Calculated properties

crystal, space group, case, method, remark, result, experiment
monoclinic ordered Ta0.5Nb1.5Se3, Pm, +1% equibiaxial strain in (001), PET-OMat-S (machine-learned potential), -, "energy relative to the unstrained cell 1.237 meV/atom; mean in-plane stress, positive in tension 0.919 GPa", -
tetragonal CdFeO2, P4/mmm, under 4.5 GPa pressure, LAK, -, net magnetic moment 0.9 μB per atom, -
trigonal NbSnS2Se2, P3m1, -, PBE+D3(BJ), -, formation energy -0.7 eV per atom, -
trigonal WMo2CrN4, P3m1, -, GGA-PBEsol, -, volume 9 Å³ per atom, -
tetragonal Ga2AlAs3, I-4m2, -, GW (G₀W₀@PBE), -, calculated band gap 1.7 eV, -
orthorhombic BaSrZn2O2S2, Amm2, -0.75% equibiaxial strain in (001), GGA-PBEsol, -, volume 18 Å³ per atom, -
trigonal LuAgZnP2, P3m1, uniaxial strain ∥ [0001]: -1%, SevenNet-0+D3(BJ) (machine-learned potential), -, "energy relative to the unstrained cell 0.521 meV/atom; uniaxial stress, positive in tension -0.901 GPa", -
A15 Ta3Au, Pm-3n, -, GGA-PBEsol, -, volume 17 Å³ per atom, volume = 17.78 Å³/atom (diffraction)
hexagonal WCrO6, P6/mmm, -, PET-OMat-S (machine-learned potential), without LO-TO splitting, highest zone-center phonon frequency 953 cm⁻¹, -
rhombohedral K2TeBr3I3, R3m, -, GGA-PBE, -, calculated band gap 1.5 eV, -
monoclinic ordered Sn0.25Ge0.75Se, Pm, -, LDA, doubtful: the gap is so narrow that the bands may be inverted, mean electron effective mass 0.17 electron masses, -
monoclinic LuTa3O9, P21/m, -, r²SCAN, -, lattice constant a 5.205 Å; lattice constant b 7.421 Å; lattice constant c 8.229 Å; density 9.013 g/cm³; mean distance to the nearest neighbour 1.958 Å; β of the conventional cell 92.53 °, -
V2WTa, Fm-3m, -, vdW-DF, -, elastic constant C44 40.84 GPa; Poisson's ratio (Hill average) 0.390; longitudinal speed of sound in a polycrystal 4.740 km/s; transverse speed of sound in a polycrystal 2.012 km/s; elastic Debye temperature 270.4 K, -
trigonal HgZnBiI, P3m1, -, GGA-PBE, -, lattice constant a 4.721 Å; lattice constant c 7.793 Å; density 6.645 g/cm³; mean distance to the nearest neighbour 2.825 Å, -
BaY2Cr2O7, C2/m, -, PBE+U, -, formation energy -3.2 eV per atom, -
orthorhombic GeSi2O6, C222, -, PW91, -, mean electron effective mass 1.29 electron masses, -